{"formula": "Ta5Co", "sg": "C2/m", "case": "(100) surface, 14.4 Å film", "xc": "HSE12s", "remark": "doubtful: it includes the strain energy of another functional's geometry", "surface energy [J/m²]": 3.19}
{"formula": "Al3In2P3S3", "sg": "Pmm2, orthorhombic", "xc": "vdW-DF", "ΔEf [eV atom⁻¹]": -0.77}
{"formula": "D019 Co3Mo(0001)", "case": "6.0-Å-thick slab", "xc": "WC", "remark": "doubtful: it includes the strain energy of another functional's geometry", "surface energy [J/m²]": 3.21}
{"formula": "Pd2Mo(0001)", "sg": "R-3m, rhombohedral", "case": "13.5-Å-thick slab", "xc": "BLYP", "DOS near EF (about ±0.2 eV) [states/eV per atom]": 1.112}
{"formula": "Ge4Si7C", "sg": "R3, rhombohedral", "case": "neutral vacant Si site (site 2 of 5), 24-atom simulation cell", "xc": "GGA-PBEsol", "remark": "doubtful", "total spin moment ms of the cell [μ_B]": 0.327, "maximum local spin moment [μ_B]": 0.059}
{"formula": "B2 IrSc", "xc": "GGA-PBEsol", "ΔEf [eV atom⁻¹]": -0.99, "observed": "formation enthalpy = -180 kJ/mol (give or take 0.031, by direct synthesis calorimetry)"}
{"formula": "Ta3Hf2Si4", "sg": "P2_1/c, monoclinic", "xc": "r2SCAN+SOC", "DOS near EF (about ±0.4 eV) [states/eV per atom]": 0.321}
{"formula": "Mg2BiN", "sg": "R-3m", "xc": "GGA-PBEsol", "ΔEf [eV atom⁻¹]": -0.60}
{"formula": "Au2YMg2", "sg": "I4/mmm, tetragonal", "case": "Ga-for-Au substitution, site fraction 1/10", "xc": "GGA-PBEsol", "ΔE_sub [eV]": 0.52}
{"formula": "InAu(10-10)", "sg": "P6_3/mmc, hexagonal", "case": "11.2-Å-thick slab", "xc": "GGA-PBEsol", "surface energy [J/m²]": 0.71}
{"formula": "Sr2MgRh4Ge3", "sg": "C222", "case": "Al substituting for Ge (4-fold site), 1 in 9", "xc": "r²SCAN", "lattice constant a [Å]": 6.003, "lattice parameter b [Å]": 6.001, "unit-cell edge length c [Å]": 10.53, "mean distance between the dopant and its 4 nearest neighbours [Å]": 2.595, "relative change in mean atomic volume [%]": 0.203}
{"formula": "Mg3Ca(10-11)", "sg": "P6_3/mmc, hexagonal", "case": "11.8-Å-thick slab", "xc": "MS-PBEl", "remark": "doubtful: it includes the strain energy of another functional's geometry", "surface energy [J/m²]": 0.64}
{"formula": "Al5Pd6", "sg": "Immm, orthorhombic", "xc": "LDA", "remark": "doubtful: it includes the strain energy of another functional's geometry", "ΔEf [eV atom⁻¹]": -0.83}
{"formula": "FeScGe", "sg": "I4/mmm, tetragonal", "xc": "HSE", "calculated Eg [eV]": 0.00}
{"formula": "AlGa3PSb3", "sg": "P3m1, trigonal", "xc": "SevenNet-l3i5 (machine-learned potential)", "C44 [GPa]": 19.26, "Poisson's ratio (Voigt–Reuss–Hill average)": 0.296, "calculated Vickers hardness (empirical relation) [GPa]": 3.295, "polycrystalline P-wave velocity [km s⁻¹]": 3.922, "polycrystalline shear wave velocity [km s⁻¹]": 2.110, "elastic Debye temperature θD [K]": 234.4}
{"formula": "TaLi7O6", "sg": "R3, rhombohedral", "case": "Ge-for-Ta substitution, site fraction 1/4", "xc": "r²SCAN", "total spin moment ms of the cell [μ_B]": 1, "maximum local spin moment [μ_B]": 0.171}
{"formula": "Hf4Y3LaO14", "sg": "R-3m, rhombohedral", "xc": "PBE0", "calculated Eg [eV]": 5.94}
{"formula": "Fe4PtNi", "case": "(110) film, about 8 Å thick (on the ordered crystal's own axes), with Co for the outermost Fe", "xc": "GGA-PBEsol", "DOS near EF (about ±0.2 eV) [states/eV per atom]": 0.939, "spin polarisation in the vicinity of the Fermi level [%]": -65.63, "maximum local spin moment [μ_B]": 2.741}
{"formula": "Sc2CuSe4", "sg": "I41/amd", "xc": "r²SCAN", "lattice constant a [Å]": 7.692, "unit-cell edge length c [Å]": 10.90}
{"formula": "SnZn2GeAs4(100)", "sg": "I-4, tetragonal", "case": "14.4-Å-thick slab", "xc": "GGA-PBEsol", "ionization potential (IP) [eV]": 5.01}
{"formula": "ZnPt9Sc2", "sg": "P4/mmm, tetragonal", "case": "neutral vacant Pt site (site 4 of 4), 24-atom simulation cell", "xc": "r²SCAN", "DOS near EF (about ±0.4 eV) [states/eV per atom]": 0.634}
{"formula": "SnMg4Sr2Ge3", "sg": "P-4m2, tetragonal", "case": "neutral vacant Mg site (site 2 of 3), 30-atom simulation cell", "xc": "HSE", "DOS near EF (about ±0.4 eV) [states/eV per atom]": 0.300}
{"formula": "Cu2Ge3O8(100)", "sg": "C2/m, monoclinic", "case": "9.6-Å-thick slab", "xc": "r2SCAN+D3(BJ)", "remark": "not the ground state", "CBM depth below vacuum [eV]": 5.88}
{"formula": "InPd2", "sg": "C2/m, monoclinic", "xc": "GGA-PBEsol", "ΔEf [eV atom⁻¹]": -0.53, "observed": "InPd2 (Pnma): formation enthalpy = -181.2 kJ/mol (powder, 320 K, liquid-tin solution calorimetry)"}